DFT results

When Mn2CoSn in F-43m is calculated with r²SCAN, the ρ_calc is 8.001 g cm⁻³, the average distance from each atom to its closest neighbor is 2.686 Å, the lattice parameter a is 6.203 Å and the ⟨d⟩ from the Co site to its 8 NNs is 2.686 Å. Experiment gives it a = 6.059 Å (polycrystal, powder XRD).
We ran r²SCAN on NbSi in No. 225 and found that its ρ_calc is 5.927 g cm⁻³, its average distance from each atom to its closest neighbor is 2.569 Å, its lattice parameter a is 5.137 Å and its shortest distance between niobium and a neighbouring atom is 2.569 Å.
When TiWTa4 in No. 123 is calculated with r²SCAN, the ρ_calc is 15.15 g cm⁻³, the average distance from each atom to its closest neighbor is 2.816 Å, the lattice parameter a is 3.250 Å, the unit-cell parameter c is 9.912 Å and the ⟨d⟩ from the Ti site to its 8 NNs is 2.838 Å.
We ran r²SCAN on In4Al2NSb5 in Pm and found that its ρ_calc is 5.366 g cm⁻³, its average distance from each atom to its closest neighbor is 2.539 Å, its lattice parameter a is 7.565 Å, its cell length b is 4.352 Å, its unit-cell parameter c is 10.68 Å and its angle β between the conventional lattice vectors a and c is 90.33 °.
When In3Co2Ti3 in No. 189 is calculated with r²SCAN, the ρ_calc is 7.666 g cm⁻³, the average distance from each atom to its closest neighbor is 2.654 Å, the lattice parameter a is 7.055 Å, the unit-cell parameter c is 3.045 Å and the ⟨d⟩ from the Ti site to its 12 NNs is 2.847 Å.
When AlHf5C2 in No. 187 is calculated with r²SCAN, the ρ_calc is 11.39 g cm⁻³, the average distance from each atom to its closest neighbor is 2.472 Å, the lattice parameter a is 3.253 Å, the unit-cell parameter c is 15.01 Å and the average Hf-site bond length (first coordination sphere) is 2.749 Å.
We ran r²SCAN on BiCa2Au2Sb in No. 115 and found that its ρ_calc is 8.370 g cm⁻³, its average distance from each atom to its closest neighbor is 2.949 Å, its mean nearest-neighbour (NN) distance of bismuth for a coordination number of 4 is 2.995 Å and its mean nearest-neighbour (NN) distance of antimony for a coordination number of 4 is 2.925 Å.
When AlRhPt2 in No. 123 is calculated with r²SCAN, the ρ_calc is 15.05 g cm⁻³, the average distance from each atom to its closest neighbor is 2.710 Å, the lattice parameter a is 3.832 Å, the unit-cell parameter c is 3.909 Å and the ⟨d⟩ from the Rh site to its 12 NNs is 2.728 Å.